Calculated properties

At the DFT-PBEsol level, Co₃Ni₂Cu₂ (space group C2/m) shows a lattice constant a of 10.68 Å, a lattice constant b of 2.470 Å, a lattice constant c of 6.079 Å, a density of 9.389 g/cm³, a mean distance to the nearest neighbour of 2.427 Å and a β of the conventional cell of 111.6 °.

At the DFT-PBEsol level, CoNi₃Al₂ (space group P4mm) shows a lattice constant a of 2.791 Å, a lattice constant c of 8.612 Å, a density of 7.150 g/cm³ and a mean distance to the nearest neighbour of 2.431 Å.

At the DFT (r2SCAN) level, Rh3Zn (space group Imm2) shows a lattice constant a of 2.721 Å, a lattice constant b of 8.623 Å, a lattice constant c of 4.663 Å, a density of 11.36 g/cm³, a mean distance to the nearest neighbour of 2.628 Å and a shortest distance from Zn to its first shell of neighbours of 2.627 Å.

According to DFT (r2SCAN), Al₃BNP₃ (space group Cm) (-1% biaxial strain in the (010) plane) has a lattice constant a of 11.56 Å, a lattice constant b of 3.524 Å, a lattice constant c of 6.110 Å, a density of 2.684 g/cm³, a mean distance to the nearest neighbour of 1.977 Å and a shortest distance from B to its first shell of neighbours of 1.607 Å.

In the lab, BiNbO4 (phase not stated) shows a density of 7.297 g/cm³ (from XRD lattice parameters). According to DFT (r2SCAN), BiNbO₄ (bismuth niobate) (space group P2/c) has a lattice constant a of 5.261 Å, a lattice constant b of 5.635 Å, a lattice constant c of 5.384 Å, a density of 7.656 g/cm³, a mean distance to the nearest neighbour of 1.996 Å and a β of the conventional cell of 96.07 °.

At the DFT-PBE level, Dy3Sc8Ni4 (space group Fm-3m) shows a lattice constant a of 13.58 Å.

At the hybrid DFT (HSE06) level, KRb₃Li₄Te₄ (space group Fmm2) shows a lattice constant a of 9.834 Å, a lattice constant b of 9.840 Å, a lattice constant c of 15.81 Å, a density of 3.619 g/cm³ and a mean distance to the nearest neighbour of 3.115 Å.

Measurements on C10H14O4Pt (P-1) find a = 5.724, b = 7.075, c = 7.942 Å (single crystal, 200 K, single-crystal X-ray diffraction, on the paper's own axes). At the r2SCAN+rVV10 level, C10H14O4Pt (space group P-1) shows a lattice constant a of 5.702 Å, a lattice constant b of 6.782 Å, a lattice constant c of 7.895 Å, a density of 2.503 g/cm³ and a mean distance to the nearest neighbour of 1.173 Å.

At the r2SCAN+D3(BJ) level, C₂N₂Se (space group Cmce) (at 4 GPa) shows a lattice constant a of 8.810 Å, a lattice constant b of 6.742 Å, a lattice constant c of 11.14 Å, a density of 2.630 g/cm³, a mean distance to the nearest neighbour of 1.290 Å and a shortest distance from Se to its first shell of neighbours of 1.845 Å.

At the DFT (r2SCAN) level, InAl₃N₂As₂ (space group Cm) (at 6 GPa) shows a lattice constant a of 12.48 Å, a lattice constant b of 3.677 Å, a lattice constant c of 6.169 Å, a density of 4.813 g/cm³, a mean distance to the nearest neighbour of 2.039 Å and a shortest distance from In to its first shell of neighbours of 2.174 Å.

At the DFT (r2SCAN) level, Ti₂Zr₂O (space group P4/mmm) (+1.6% biaxial strain in the (110) plane) shows a lattice constant a of 4.531 Å, a lattice constant c of 4.147 Å, a density of 5.739 g/cm³, a mean distance to the nearest neighbour of 2.350 Å, a shortest distance from Zr to its first shell of neighbours of 2.266 Å and a longest distance from Zr to its first shell of neighbours of 2.266 Å.

At the DFT (r2SCAN) level, Ti₂Ta₃V₃ (space group Immm) (at 20 GPa) shows a lattice constant a of 3.080 Å, a lattice constant b of 4.284 Å, a lattice constant c of 17.68 Å, a density of 11.27 g/cm³, a mean distance to the nearest neighbour of 2.618 Å and a shortest distance from V to its first shell of neighbours of 2.598 Å.

According to DFT-PBEsol, NbNi₃ (space group R3̄m) has a lattice constant a of 5.075 Å, a lattice constant c of 19.24 Å, a density of 9.371 g/cm³ and a mean distance to the nearest neighbour of 2.503 Å.

At the r2SCAN+D3(BJ) level, ZrSe₃ (zirconium triselenide) (space group Cmcm) shows a lattice constant a of 5.426 Å, a lattice constant b of 19.09 Å, a lattice constant c of 3.760 Å, a density of 5.595 g/cm³, a mean distance to the nearest neighbour of 2.540 Å and a shortest distance from Zr to its first shell of neighbours of 2.732 Å.

According to DFT-PBEsol, RbFeF₆ (space group R3̄m) (spins parallel) has a lattice constant a of 7.580 Å, a lattice constant c of 7.375 Å, a density of 3.466 g/cm³ and a mean distance to the nearest neighbour of 1.911 Å.

At the DFT-PBEsol level, CrPt4 (space group P-1) shows a lattice constant a of 3.859 Å, a lattice constant b of 4.738 Å, a lattice constant c of 4.742 Å, a density of 19.10 g/cm³ and a mean distance to the nearest neighbour of 2.708 Å.

At the DFT-PBEsol level, DyAgCu3Au (space group R3m) shows a lattice constant a of 5.070 Å, a lattice constant c of 12.68 Å, a density of 11.62 g/cm³ and a mean distance to the nearest neighbour of 2.672 Å.

In experiments on SeS (phase not stated), the density is 3.29 g/cm³. According to HSE06+D3, SeS (space group P1) has a lattice constant a of 4.604 Å, a lattice constant b of 4.653 Å, a lattice constant c of 9.235 Å, a density of 3.178 g/cm³, a mean distance to the nearest neighbour of 2.145 Å and a shortest distance from Se to its first shell of neighbours of 2.198 Å.

According to DFT (r2SCAN), MoPtGa (space group Cmmm) (+1% uniaxial strain along [100]) has a lattice constant a of 3.915 Å, a lattice constant b of 11.76 Å, a lattice constant c of 3.978 Å, a density of 13.08 g/cm³, a mean distance to the nearest neighbour of 2.609 Å and a shortest distance from Mo to its first shell of neighbours of 2.522 Å.

At the DFT (r2SCAN) level, Hf₃GeN (space group Cmcm) (-1.6% biaxial strain in the (100) plane) shows a lattice constant a of 3.475 Å, a lattice constant b of 10.85 Å, a lattice constant c of 8.354 Å, a density of 13.12 g/cm³, a mean distance to the nearest neighbour of 2.326 Å and a shortest distance from N to its first shell of neighbours of 2.182 Å.

According to DFT (r2SCAN), Sn₄Si₃ (space group R3m) has a lattice constant a of 4.300 Å, a lattice constant c of 74.26 Å, a density of 4.685 g/cm³, a mean distance to the nearest neighbour of 2.597 Å, a shortest distance from Sn to its first shell of neighbours of 2.599 Å and a longest distance from Sn to its first shell of neighbours of 2.829 Å.

According to DFT (r2SCAN), TaNb₃As₂P₂ (space group Cm) (+0.75% biaxial strain in the (001) plane) has a lattice constant a of 12.16 Å, a lattice constant b of 3.418 Å, a lattice constant c of 6.757 Å, a density of 8.276 g/cm³, a mean distance to the nearest neighbour of 2.560 Å and a shortest distance from P to its first shell of neighbours of 2.529 Å.

According to DFT (r2SCAN), FeCo₂PtNi₄ (space group Pmmm) has a lattice constant a of 3.590 Å, a lattice constant b of 3.650 Å, a lattice constant c of 6.991 Å, a density of 10.94 g/cm³ and a mean distance to the nearest neighbour of 2.482 Å.

At the DFT (r2SCAN) level, LuScCu2O2Se2 (space group P4mm) (-3% uniaxial strain along [110]) shows a lattice constant a of 3.713 Å, a lattice constant c of 8.810 Å, a density of 7.348 g/cm³, a mean distance to the nearest neighbour of 2.307 Å, a shortest distance from O to its first shell of neighbours of 2.096 Å and a longest distance from O to its first shell of neighbours of 2.189 Å.